Computed values

V2B2As [P-6m2]
functional: PBE
cell volume per atom: 10.5 Å³ per atom

NaOsO3 [Pnma]
functional: r²SCAN
computed VBM–CBM gap: 0.59 eV
measured: band gap = 0.1 eV (extrapolated to 0 K, by optical conductivity)

L12 YPt3 [Pm-3m]
functional: r²SCAN
total magnetic moment per atom: 0.00 μ_B/atom

CaCoC [P42/mmc]
functional: r²SCAN
density: 3.77 g cm⁻³
energy of cohesion: 4.73 eV/atom
total density of states (TDOS) at EF: 0.026 per eV per atom

Cu3S2 [Im-3]
functional: r²SCAN
total magnetic moment per atom: 0.00 μ_B/atom

Li2VCl4 [Imma]
functional: r²SCAN+U+rVV10
enthalpy of formation: -1.87 eV/atom

Lu2O2S (lutetium oxysulfide) [P63/mmc]
functional: r²SCAN
enthalpy of formation: -3.45 eV/atom

MgV2O4 [Ama2]
functional: r²SCAN+U
total magnetic moment per atom: 0.00 μ_B/atom

LiYTiO4 [P4/nmm]
functional: HSE06
computed min. direct gap: 4.00 eV

La3AlO6 [Cmc21]
functional: r²SCANh
enthalpy of formation: -3.66 eV/atom

RbCr5Te6Se2 [C2/m]
functional: r²SCAN, averaged at 300 K
direction-averaged hole mass: 0.73 m_e

AcSbS [P4/nmm]
functional: r²SCAN
enthalpy of formation: -1.85 eV/atom

RuGa3 [P42/mnm], start: r²SCAN
functional: G0W0@r²SCAN
minimum over k of Ec(k) − Ev(k) in r2SCAN-based G0W0: 1.09 eV
minimum direct gap minus fundamental gap from G0W0 on top of r2SCAN: 0.39 eV

LaLu(BO3)2 [R-3]
functional: HSE06
computed VBM–CBM gap: 6.74 eV

monoclinic gallium(III) oxide
functional: r²SCAN
density: 5.93 g cm⁻³
ΔE vs. competing phases: -343 meV atom⁻¹
energy of cohesion: 4.93 eV/atom
measured: density = 5.88 g/cm³ (β, X-ray density), cohesive energy = 4.9031 eV per atom (β, monoclinic, 0 K)

thortveitite-type indium germanate [C2/m]
functional: r²SCAN
cell volume per atom: 13.0 Å³ per atom
measured: volume = 12.54 Å³/atom (diffraction)